Simulation summary

hexagonal Laves phase TaV2 by DFT (PBE) → calculated band gap Eg 0.00 eV [lab value: band gap 0 eV (C14, a metal, no gap)]
B4O7Sr in #31 by HSE06 hybrid DFT → calculated band gap Eg 9.22 eV [lab value: optical gap 10.33 eV (orthorhombic Pmn21, optical absorption edge)]